Compound, Symmetry, System, expt., Method, Result
gamma′-Ni3Al, Pm-3m, +1.6% biaxial strain in the (001) plane, "unstrained Ni3Al (cubic Cu3Au type (L1_2), Pm-3m): ordered moment 0.075 μB (for Ni, magnetisation)", MS0, D(E) averaged from about 0.2 eV below to about 0.2 eV above EF 0.382 states/eV per atom; mean magnitude of the group velocity on the Fermi surface 3.517 10⁵ m/s; spin polarisation of the electronic states near the Fermi level -47.90 %; highest spin moment of any atom 0.409 μB; ΔE vs. the undeformed cell 5.847 meV/atom; ⟨σ∥⟩ (tension positive) 4.494 GPa
CdGa4Sb4Te, R3m, -, "CdGa4Sb4Te (alloy, F-43m): band gap 0.8 eV (300 K, handbook value)", r²SCANh, calculated bandgap 0.75 eV